At the GFN1-xTB (tight binding) level, trigonal Sn4Ge7Si (space group No. 156) (-1% biaxial strain parallel to (0001)) shows a volume of 26.3 A^3/atom.
At the PET-OMat-S (machine-learned potential) level, rhombohedral B5P3AsSb (space group No. 160) shows a volume of 13.5 A^3/atom.
At the r2SCAN+D3(BJ) level, rhombohedral perovskite KNbO3 shows a volume of 12.9 A^3/atom. Experiment gives KNbO3 (P4mm) a volume of 12.98 Å³/atom (diffraction).
At the DFT (r2SCAN) level, cubic Ba2TlTaO6 (space group No. 225) shows a volume of 15.0 A^3/atom.
At the hybrid DFT (HSE06) level, Nb6TiPt (space group Pm-3) shows a volume of 17.4 A^3/atom.
At the r2SCAN+D3(BJ) level, orthorhombic Y3SbS2 (space group No. 71) shows a volume of 23.7 A^3/atom.
At the r2SCAN+D3(BJ)-ATM level, Hg3SSe2 (space group Cc) shows a volume of 28.0 A^3/atom.
According to DFT (PBEsol), monoclinic Au2AgNiIn2 (space group No. 5) has a volume of 17.8 A^3/atom.
According to HSE03, cubic MgSc2Ga (space group No. 225) has a volume of 20.3 A^3/atom.
According to rev-vdW-DF2, 2H-WSe2 (space group P63/mmc) (-3% uniaxial strain along [11-20]) has a volume of 20.2 A^3/atom. When unstrained WSe2 (P63/mmc) is measured, the volume is 20.26 Å³/atom (diffraction).
According to DFT (LDA), trigonal HgZn2SSe2 (space group No. 156) has a volume of 22.4 A^3/atom.
According to vdW-DF2, baddeleyite-type TaNO has a volume of 11.5 A^3/atom. Experimentally, TaNO (P21/c) has a volume of 10.66 Å³/atom (diffraction).